Simulation summary

HSE06 gives the silver niobium sulfide Ag$_3$NbS$_4$ [P-43m] a calculated largest eigenvalue gap in the neighborhood of the Fermi level of 2.607 eV and a calculated energy gap between occupied and unoccupied states of 2.607 eV. r2SCAN predicts that Ta incorporated on the Li sublattice in ferroelectric lithium niobate (substituted fraction x = 1/14) has a calculated largest eigenvalue gap in the neighborhood of the Fermi level of 3.416 eV and a calculated energy gap between occupied and unoccupied states of 0.000 eV. Measurements on undoped LiNbO3 (R3c) find a band gap of 4.0 eV (approximate value). LDA gives LiB$_6$C [Amm2] a calculated largest eigenvalue gap in the neighborhood of the Fermi level of 1.343 eV and a calculated energy gap between occupied and unoccupied states of 1.343 eV. PBEsol0 gives SO3 [P21/c] a calculated largest eigenvalue gap in the neighborhood of the Fermi level of 8.230 eV and a calculated energy gap between occupied and unoccupied states of 8.230 eV. HSE06 gives vanadium incorporated on the Zr sublattice (site 2 of 2) in yttrium zirconium oxide Y$_4$Zr$_3$O$_{12}$ [P-1] (substituted fraction x = 1/6) a calculated largest eigenvalue gap in the neighborhood of the Fermi level of 3.209 eV, a calculated energy gap between occupied and unoccupied states of 3.209 eV, a total magnetic moment per cell of 1 Bohr magnetons and a maximum local spin moment of 0.831 Bohr magnetons. HSE06 predicts that neutral Cd on the Sr site in cesium strontium cadmium chloride Cs$_2$SrCdCl$_6$ [Fm-3m] (simulation box of 40 atoms) has a calculated largest eigenvalue gap in the neighborhood of the Fermi level of 4.619 eV and a calculated energy gap between occupied and unoccupied states of 4.619 eV. HSE06 predicts that the silver cadmium bismuth sulfide Ag$_6$CdBi$_{17}$S$_{30}$ [Cm] has a calculated largest eigenvalue gap in the neighborhood of the Fermi level of 1.160 eV and a calculated energy gap between occupied and unoccupied states of 0.000 eV. PBEsol+D3 gives a neutral missing Ga atom (site 1 of 2) in sodium silver gallium sulfide NaAgGa$_2$S$_4$ [I-4] (simulation box of 32 atoms) a calculated largest eigenvalue gap in the neighborhood of the Fermi level of 1.572 eV and a calculated energy gap between occupied and unoccupied states of 0.000 eV. r2SCAN+rVV10 predicts that neutral Te on the Se site (site 3 of 3) in GaInZnSe$_3$Te [P1] (simulation box of 35 atoms) has a calculated largest eigenvalue gap in the neighborhood of the Fermi level of 1.550 eV and a calculated energy gap between occupied and unoccupied states of 1.550 eV. GW (G0W0@r2SCAN) gives the neutral Nb self-interstitial in NbTaMgBa$_3$O$_9$ [P3m1] (simulation box of 30 atoms) a calculated largest eigenvalue gap in the neighborhood of the Fermi level of 1.765 eV and a calculated energy gap between occupied and unoccupied states of 1.047 eV. HSE06 gives Rb incorporated on the Cs sublattice in cesium tetrachloropalladate(II) (Cs$_2$PdCl$_4$) [P4/mmm] (doped with 25% rubidium) a calculated largest eigenvalue gap in the neighborhood of the Fermi level of 3.401 eV and a calculated energy gap between occupied and unoccupied states of 3.401 eV. GAM predicts that Se incorporated on the I sublattice (site 1 of 2) in cesium chromium triiodide (CsCrI$_3$) [Pbcn] (substituted fraction x = 1/24) has a calculated largest eigenvalue gap in the neighborhood of the Fermi level of 0.516 eV and a calculated energy gap between occupied and unoccupied states of 0.000 eV. HSE06 gives a neutral missing I atom (site 2 of 5) in cesium mercury iodide Cs$_2$Hg$_3$I$_8$ [Cm] (simulation box of 26 atoms) a calculated largest eigenvalue gap in the neighborhood of the Fermi level of 1.120 eV, a calculated energy gap between occupied and unoccupied states of 0.957 eV, a total magnetic moment per cell of 1 Bohr magnetons and a maximum local spin moment of 0.287 Bohr magnetons. HSE06 predicts that the neutral As self-interstitial in AgNa$_2$AsS$_4$ [I-4] (simulation box of 32 atoms) has a calculated largest eigenvalue gap in the neighborhood of the Fermi level of 1.859 eV and a calculated energy gap between occupied and unoccupied states of 0.000 eV. r2SCAN+D3(BJ)-ATM predicts that a neutral missing La atom (site 3 of 4) in lanthanum bismuth oxide La$_2$BiO$_5$ [C2] (simulation box of 32 atoms) has a calculated largest eigenvalue gap in the neighborhood of the Fermi level of 1.272 eV and a calculated energy gap between occupied and unoccupied states of 1.055 eV. LDA predicts that S incorporated on the F sublattice in thallium manganese aluminum fluoride TlMnAlF$_6$ [P312] (substituted fraction x = 1/18) has a calculated largest eigenvalue gap in the neighborhood of the Fermi level of 1.158 eV and a calculated energy gap between occupied and unoccupied states of 0.451 eV. B1WC gives thortveitite-type indium germanate [C2/m] a calculated largest eigenvalue gap in the neighborhood of the Fermi level of 3.572 eV and a calculated energy gap between occupied and unoccupied states of 3.572 eV. Measurements on it find a band gap of 4.43 eV. r2SCAN-L gives 1T-platinum disulfide [P-3m1] a calculated largest eigenvalue gap in the neighborhood of the Fermi level of 0.743 eV and a calculated energy gap between occupied and unoccupied states of 0.743 eV. When it is measured, the band gap is 0.95 eV (layer-type structure). HSE06 gives Pd incorporated on the Ca sublattice (10-fold site) in Ca$_3$SiO [Imma] (substituted fraction x = 1/18) a calculated largest eigenvalue gap in the neighborhood of the Fermi level of 0.573 eV and a calculated energy gap between occupied and unoccupied states of 0.000 eV. In the lab, undoped Ca3SiO (Imma) shows a band gap of 0.87 eV (powder, diffuse reflectance). DD-RSH-CAM predicts that 2H-molybdenum disulfide [P6$_3$/mmc] has a calculated largest eigenvalue gap in the neighborhood of the Fermi level of 1.437 eV and a calculated energy gap between occupied and unoccupied states of 1.437 eV. CAM-B3LYP predicts that a neutral Hf vacancy (site 2 of 2) in Hf3GeO8 [P2/m] (24-atom cell) (remark: doubtful) has a calculated largest eigenvalue gap in the neighborhood of the Fermi level of 4.718 eV. RS-DDH gives Sb$_2$Se$_2$Te [R3m] a calculated largest eigenvalue gap in the neighborhood of the Fermi level of 0.563 eV and a calculated energy gap between occupied and unoccupied states of 0.563 eV. HSE12 gives Sb incorporated on the Si sublattice (site 2 of 2) in HfSiC$_2$ [P6$_3$mc] (substituted fraction x = 1/12) a calculated largest eigenvalue gap in the neighborhood of the Fermi level of 1.051 eV, a calculated energy gap between occupied and unoccupied states of 0.349 eV, a total magnetic moment per cell of 1 Bohr magnetons and a maximum local spin moment of 0.110 Bohr magnetons. PBE0 predicts that Sb substituting for Mg in Ba2MgH6 [Fm-3m] (1 in 8) has a calculated largest eigenvalue gap in the neighborhood of the Fermi level of 1.555 eV, a calculated energy gap between occupied and unoccupied states of 1.466 eV, a total magnetic moment per cell of 1 Bohr magnetons and a maximum local spin moment of 0.207 Bohr magnetons.